vdW-DF3-opt2 predicts that LaCoAl4 (Cmcm) has a cell volume per atom of 18 A^3/atom. When LaCoAl4 (Pmma) is measured, the volume is 18.40 Å³/atom (diffraction).
revM06 predicts that monoclinic Pb3S2Se (C2/c, no. 15) has a calculated lowest direct bandgap of 2.080 eV.
r²SCAN predicts that trigonal Rb2PdNiH6 (P-3m1, no. 164) (fixed K2PdNiH6 cell) has a C33 of 175.9 GPa, a C44 of 8.04 GPa, a Poisson's ratio (Voigt–Reuss–Hill average) of 0.325, a polycrystalline P-wave velocity of 3.870 km s⁻¹, a polycrystalline shear wave velocity of 1.971 km s⁻¹ and an elastic Debye temperature θ_D of 275.6 K.
r²SCAN gives Si5Ge3Sn2 (Cm) (-0.75% uniaxial strain along [001]) a lattice parameter a of 13.41 Å, a b-axis lattice constant of 4.044 Å, a length of lattice vector c of 9.827 Å, a volumetric mass density of 4.253 g cm⁻³, an average nearest-neighbor distance of 2.420 Å and a shortest Sn–X distance (X in the first shell) of 2.583 Å.
HSE06 predicts that trigonal InAl5As3P3 (P3m1, no. 156) has a calculated lowest direct bandgap of 2.049 eV and a directional harmonic mean hole mass ⟨1/m_h*⟩⁻¹ of 0.314 m_0.
SCAN0 gives CO2 (Pa-3) a calculated band gap of 9.8 eV.
PBEsol gives YCo2Mg3 (P6/mmm) a C13 of 48.41 GPa, a C33 of 127.9 GPa, a C44 of 46.69 GPa, a highest spin moment of any atom of 0.829 Bohr magnetons, a Poisson's ratio (Voigt–Reuss–Hill average) of 0.284 and a polycrystalline P-wave velocity of 5.284 km s⁻¹.
HSE06+D3 predicts that bcc SF6 (Im-3m) (at 2 GPa) has an average nearest-neighbor distance of 1.559 Å, a shortest F–X distance (X in the first shell) of 1.559 Å and a longest F–neighbour distance in the first coordination sphere of 1.559 Å.
r2SCAN+D3(BJ) gives monoclinic Sb6S4Se2Te3 (Cm, no. 8) (remark: doubtful) a directional harmonic mean hole mass ⟨1/m_h*⟩⁻¹ of 0.255 m_0.
PET-OMAD-S (machine-learned potential) predicts that tetragonal Y2Zn2Cd (P4/mbm, no. 127) (fixed Y2Zn2In cell) has a bulk modulus B of 63 GPa.
r²SCAN predicts that monoclinic CsNaZnS2 (C2/c, no. 15) (uniaxially strained by -3% along [100]) has a calculated lowest direct bandgap of 3.108 eV.
revTPSS gives orthorhombic In2BiSbO8 (Immm, no. 71) (remark: doubtful: it includes the strain energy of another functional's geometry) an enthalpy of formation of -1.3 eV atom⁻¹.
HSE06+D3 predicts that CuAg2PCl6 (R3) has a cell volume per atom of 33 A^3/atom.
MACE-MPA-0 (machine-learned potential) gives trigonal RuNi2Al3 (P-3m1, no. 164) a G_VRH of 67.40 GPa, a VRH-averaged elastic modulus E of 179.4 GPa, a C11 of 297.2 GPa, a C12 of 130.1 GPa, a C13 of 101.0 GPa and a C33 of 336.1 GPa.
PBEsol predicts that hexagonal Ta4SnC2As (P-6m2, no. 187) ((0001) plane strained biaxially by +0.8%) has a cell volume per atom of 15 A^3/atom.
r²SCAN predicts that antifluorite dimagnesium carbide (under biaxial strain of -2.25% in the (001) plane, other dimensions fixed) has a directional harmonic mean hole mass ⟨1/m_h*⟩⁻¹ of 0.692 m_0, an E_strain of 13.38 meV/atom and a half-trace of the in-plane stress tensor (compression negative) of -7.511 GPa.
PET-OMAD-S (machine-learned potential) predicts that tetragonal SrCaB4C4 (P4/mcc, no. 124) has an enthalpy of formation of -0.3 eV atom⁻¹.
HSEsol predicts that rhombohedral Sr2RuRhO6 (R-3, no. 148) has a highest spin moment of any atom of 1.993 Bohr magnetons.
PBEsol gives rhombohedral SrFeSb2O6 (R3, no. 146) a bulk modulus B of 61 GPa.
BLYP predicts that tetragonal NiBiNO (P4/nmm, no. 129) (at p = 12 GPa) has a density of states N(E) averaged over approximately E_F ± 0.2 eV of 0.242 states/eV per atom.
PBEsol predicts that tetragonal PbZnS2 (I-42d, no. 122) has an enthalpy of formation of -0.5 eV atom⁻¹.
r²SCAN gives Y2CoNi4Si3 (P-4m2) a lattice parameter a of 3.936 Å, a length of lattice vector c of 9.487 Å, a volumetric mass density of 6.278 g cm⁻³, an average nearest-neighbor distance of 2.449 Å, a shortest Y–X distance (X in the first shell) of 3.008 Å and a longest Y–neighbour distance in the first coordination sphere of 3.093 Å.
MS1 predicts that cubic Kr (krypton) (Fm-3m, no. 225) (at p = 6 GPa) (remark: doubtful) has a directional harmonic mean hole mass ⟨1/m_h*⟩⁻¹ of 1.125 m_0.
PET-OMAD-S (machine-learned potential) predicts that monoclinic Cu2HgHfS3Se (Cm, no. 8) has a cell volume per atom of 21 A^3/atom.